First-principles data

At the r²SCAN+rVV10 level, an isolated sheet of WSSe (under -1% of biaxial strain in its plane) (remark: doubtful) shows a VBM depth below vacuum of 5.26 eV. At the PBEsol level, beta-elemental tin shows a V/N of 26.9 Å³/atom. Experimentally, it has a volume of 27.05 Å³/atom (diffraction). At the LDA level, the (100) surface plane of PtPdGeSi in Pmn21 (5.4 Å film) shows a work function of 4.89 eV. According to WC, In4GaSb5 in R3m (remark: doubtful) has a density of states within about 0.4 eV of the Fermi energy of 0.058 states/eV per atom. According to PBEsol, ordered CdTe0.5S0.5 in Cm has an avg. distance from S to its 4 NNs of 2.543 Å and an avg. distance from Te to its 4 NNs of 2.802 Å. At the PBEsol level, the (11-20) surface of SnGeSeTe in R3m (8.5 Å film) shows a VBM depth below vacuum of 4.84 eV. At the rev-vdW-DF2 level, the (100) surface plane of TaNiSi2 in Pmn21 (8.2 Å film) shows a work function of 4.63 eV. According to PBE, the (11-20) surface plane of PdNiGe in P3m1 (8.1 Å film) has an average nearest-neighbour interatomic distance of 2.421 Å, a geometric slab thickness excluding atomic radii of 7.058 Å and a minimum atomic pair distance r_min of 2.316 Å. According to PW91, V_{Bi}^× in a sheet of BiSbTe3 (20-atom cell) (remark: doubtful: the moment doesn't fit the electron count, so bands are partly filled on this k-mesh) has a net spin magnetization integrated over the cell of 0.746 μB and a maximum local spin moment of 0.055 μB. According to RPBE, bcc molybdenum has a density of states within about 0.4 eV of the Fermi energy of 0.629 states/eV per atom. At the PBE level, the (010) surface plane of La2OS2 in Pnma (8.2 Å film) shows a VBM depth below vacuum of 4.45 eV. At the PBEsol level, P substituting for S (next to 3 Cd and 1 Zn) in Cd2Zn2S3Se in P3m1 (8.33% P) (remark: doubtful: the moment doesn't fit the electron count, so bands are partly filled on this k-mesh) shows a net spin magnetization integrated over the cell of 0.556 μB and a maximum local spin moment of 0.121 μB.